Simulation summary

With DFT-LDA, we obtain for trigonal CaH12O6I2 (P321) (remark: doubtful) a directional harmonic mean hole mass ⟨1/m_h*⟩⁻¹ of 1.020 m₀.

Calculations on 2H-Si (+1% [1-100] uniaxial strain) with DFT (PBEsol) (remark: without LO-TO splitting) yield a highest optical phonon frequency at Γ of 501 cm^-1. Measurements on unstrained Si (4-layer polytype, P63/mmc) find a highest zone-centre phonon of 516 cm⁻¹ (powder, Raman at room temperature).

With DFT-LDA, we obtain for orthorhombic SrSnO2 (Cmc21) a conduction-band effective mass of 0.33 m₀.

Calculations on rhombohedral CoRu (R-3m) (cell parameters taken from CoFe) with DFT (PBE) yield a N(E) within ~0.2 eV of E_F of 1.138 states/eV per atom, an average Fermi velocity of 4.774 10⁵ m/s and a largest local spin magnetic moment μ_spin of 0.000 μ_B.